Simulation summary

[HSE12s] titanium tritelluride (TiTe3) (space group No. 2): calculated energy gap = 0.00 eV
[HISS] NbSn2Se5S (space group Cm): calculated energy gap = 0.00 eV
[PBEsol+SOC] P1 S1 U1 (space group No. 129) (remark: doubtful): calculated energy gap = 0.00 eV; vs observed: band gap = 0 eV (a metal, no gap)
[WC] M'-lutetium tantalate: calculated energy gap = 4.03 eV
[HSE] HgZn3Se4 (space group P3m1), (11-20) surface, 8.1 Å film: calculated energy gap = 2.40 eV
[PBEsol+DMFT] Fe1 Si2 Ti2 (space group No. 127): calculated energy gap = 0.00 eV
[HSE] Pd4 Pt1 Rh1 (space group No. 12), (001) surface plane, 8.4 Å film: calculated energy gap = 0.00 eV
[HISS] Sb2 Sn1 Ti6 (space group No. 189): calculated energy gap = 0.00 eV